Compound  Space group  System  experiment  Functional  Remark  Volume [Å³ per atom]
CdHgZn3S5  R3m  -2.25% equibiaxial strain in (11-20)  -  Stillinger-Weber (force field)  -  21.2
In  Fm-3m  -  In (I4/mmm): volume = 26.02 Å³/atom (diffraction)  PBE  -  27.0
half-Heusler YPtSb  -  -  volume = 23.05 Å³/atom (diffraction)  LDA  -  22.9
NbN  I41md  -  NbN (Fm-3m): volume = 10.47 Å³/atom (diffraction)  LDA  -  10.5
CoAg2Cu  Ama2  -  -  SevenNet-l3i5 (machine-learned potential)  -  14.9
rock-salt MgS  Fm-3m  +1.5% equibiaxial strain in (111)  unstrained MgS (Fm-3m): volume = 17.61 Å³/atom (diffraction)  PBEsol  -  17.7
ThPt2Si2  P4/nmm  -3% equibiaxial strain in (001)  -  r2SCAN  -  17.5
TiMoC2  P4/mmm  -  -  PET-OMAD-S (machine-learned potential)  -  10.0
B2 ZrRh  -  P = 4 GPa  ZrRh (Pm-3m) at ambient pressure: volume = 17.24 Å³/atom (diffraction)  PBEsol  -  16.9
ordered NiP0.5As0.5  C2/m  P = 8 GPa  -  PBEsol  -  12.5
Li2PtGa  F-43m  -  volume = 13.97 Å³/atom (diffraction)  PBE  -  14.0
Sr2ZrTiO6  P4/mmm  at 6 GPa  -  r2SCAN  -  12.7
ZrSe2  P63/mmc  -  -  GFN1-xTB (tight binding)  doubtful: it relaxed to a cell whose proportions differ from the given one's by over 8%  23.9
In2ScN3  Cmc21  -  -  PET-OMat-S+D3(BJ) (machine-learned potential)  -  15.2
InGa2AlP4  Cm  P = 1.5 GPa  -  GFN1-xTB (tight binding)  -  22.4
Mg3Au  P63/mmc  +0.8% equibiaxial strain in (0001)  unstrained Mg3Au (P63/mmc): volume = 19.72 Å³/atom (diffraction)  PBEsol  -  20.1